Task: estimate the PET-OMat-S (machine-learned potential) result for In5Al3AsPSb6 in Pm.
Answer: B_0 44 GPa

Task: estimate the GFN1-xTB (tight binding) result for cubic Ge₇C in P-43m.
Answer: Vickers hardness predicted by an empirical model 5.548 GPa, v_L (polycrystal) 5.116 km s⁻¹, polycrystalline shear wave velocity 2.689 km s⁻¹ and Debye temperature from elastic wave velocities 323.2 K

Q: What does PBEsol give for rhombohedral BaSrF₂I₂ in R-3m?
A: The a-axis length is 4.261 Å, the lattice constant c is 36.16 Å, the volumetric mass density is 4.527 g/cm3, the mean nearest-neighbor separation is 2.949 Å and the minimum interatomic distance is 2.571 Å.

Task: estimate the HSE06@PBE result for a (110)-oriented tetragonal Ca₃BN₃ surface in P4/mmm (10.1 Å film).
Answer: valence band maximum below the vacuum level 3.6 eV

Q: What does LDA give for a S-for-P substitution (site 2 of 4) in monoclinic GaAl₄P₄As in Cm (1 in 12) (remark: doubtful: it includes the strain energy of another functional's geometry)?
A: The ΔE_sub is 0.0 eV.

Q: What does r2SCAN give for W substituting for Ti in TiNbC2 in R-3m (1 in 7)?
A: The electronic density of states near the Fermi level (within about 0.4 eV) is 0.317 states/eV per atom.

Task: estimate the PBE result for a (110)-oriented rock-salt CdO surface (20.3 Å film).
Answer: electron work function 5.0 eV

Task: estimate the PBEsol result for a (110)-oriented CdTe surface (4.6 Å film).
Answer: calculated direct band gap 1.984 eV
When bulk CdTe (F-43m) is measured, the band gap is 1.45 eV (bulk).

Q: What does PBEsol give for pseudocubic CdIn₂Se₄?
A: The formation energy is -0.5 eV/atom.

Task: estimate the r2SCAN result for the neutral P vacancy (site 1 of 2) in monoclinic Nb₂AsP in Cc (32-atom cell).
Answer: mean radial shift ⟨Δr⟩ of the defect's first neighbours (negative if inward) 0.029 Å and maximum host-atom displacement Δr_max 0.052 Å

Q: What does PBE give for a (010)-oriented monoclinic CdZn₂SSe₂ surface in Cm (4.1 Å film)?
A: The E_surf is 0.2 J/m2.

Q: What does PBEsol give for monoclinic ZrSi₃O₈ in P2/m?
A: The volumetric mass density is 4.653 g/cm3, the mean nearest-neighbor separation is 1.819 Å, the a-axis length is 4.340 Å, the unit-cell edge length b is 2.815 Å, the lattice constant c is 8.865 Å and the β angle of the conventional unit cell is 90.14 deg.

Task: estimate the LDA result for a free-standing 2D crystal of VReS₄.
Answer: formation energy -1.0 eV/atom

Q: What does r2SCAN+D3(BJ) give for a Sb-for-Se substitution in CdI2-type HfSe₂ (1 in 18) (remark: doubtful)?
A: The ΔE_sub is 2.9 eV.

Q: What does MACE-MPA-0+D3(BJ) (machine-learned potential) give for a neutral Ga-on-Te antisite (site 1 of 4) in a sheet of Ga3Te2Se (36-atom cell, from the pure elements)?
A: The formation energy is 1.8 eV.

Q: What does vdW-DF-C09 give for a (110)-oriented GaP surface (5.8 Å film)?
A: The electron affinity (EA) is 5.0 eV.
As measured, the (110) surface of GaP (F-43m) has an electron affinity of 3.45 eV (single crystal, (110) face, cleaved surface, approximate preliminary value, photoemission).

Task: estimate the MS2 result for rhombohedral Pb₅S₄Se in R-3m (remark: doubtful).
Answer: harmonic average of the effective mass of holes over crystal directions 0.115 m₀

Task: estimate the PBE result for a (110)-oriented tetragonal ScTaO₄ surface in I4₁md (4.8 Å film) (remark: doubtful: it includes the strain energy of another functional's geometry).
Answer: E_surf 0.9 J/m2

Task: estimate the r2SCAN+D3(BJ)-ATM result for a (11-20)-oriented trigonal Cu₂GaAlO₄ surface in P-3m1 (5.9 Å film).
Answer: calculated direct band gap 1.323 eV

Task: estimate the PBE result for a sheet of Ga2SeS in P63mc (4 layers).
Answer: calculated bandgap 1.1 eV

Task: estimate the rev-vdW-DF2 result for rhombohedral ScSnSbTe₄ in R3m.
Answer: harmonic average of the effective mass of holes over crystal directions 0.385 m₀

Q: What does r2SCAN give for the neutral C vacancy in wurtzite SiC (36-atom cell)?
A: The largest local spin magnetic moment μ_spin is 0.207 μ_B.

Task: estimate the PET-OMat-S (machine-learned potential) result for a neutral Ni-on-Ti antisite (site 2 of 2) in Ti2CoNiSi2 in Pmn21 (24-atom cell, from the pure elements).
Answer: formation energy 1.6 eV

Task: estimate the PBE result for the (11-20) surface of V2CSi in R-3m (8.6 Å film) (remark: doubtful: it includes the strain energy of another functional's geometry).
Answer: E_surf 2.3 J/m2

Q: What does WC give for the neutral Ba vacancy in tetragonal BaZrO₃ in P4/mmm (under +1.5% of biaxial strain in the (001) plane, 30-atom cell, from the pure elements) (remark: doubtful: it includes the strain energy of another functional's geometry)?
A: The formation energy is 9.3 eV.

Q: What does r2SCAN give for a free-standing 2D crystal of trigonal NbBiCl in P3m1 (3 layers)?
A: The calculated bandgap is 0.0 eV.

Q: What does LDA give for monoclinic GaAl₅P₄Sb₂ in Cm (remark: doubtful: it includes the strain energy of another functional's geometry)?
A: The formation energy is -0.4 eV/atom.

Task: estimate the HSE06 result for a sheet of 3R-MoS2 in R3m (3 layers) (remark: doubtful).
Answer: electron affinity (EA) 4.3 eV
Experimentally, MoS2 (P63/mmc) has an electron affinity of 4 eV.

Task: estimate the r2SCAN result for a (100)-oriented orthorhombic RuCoNiSi₆ surface in Imm2 (5.7 Å film) (remark: doubtful: it includes the strain energy of another functional's geometry).
Answer: E_surf 1.6 J/m2

Task: estimate the PET-OMat-S (machine-learned potential) result for a (11-20)-oriented trigonal MnNiSeTe surface in P3m1 (3.9 Å film).
Answer: E_surf 0.1 J/m2

Task: estimate the PBE result for CaPdAuSi2 in F222.
Answer: average volume per atom 18 A^3/atom

Task: estimate the PBE result for L21 TiCo₂Sn.
Answer: electronic density of states near the Fermi level (within about 0.4 eV) 0.461 states/eV per atom and largest local spin magnetic moment μ_spin 1.002 μ_B
Experimentally, it has an ordered moment of 1.03 μB (for Co, Moment per Co).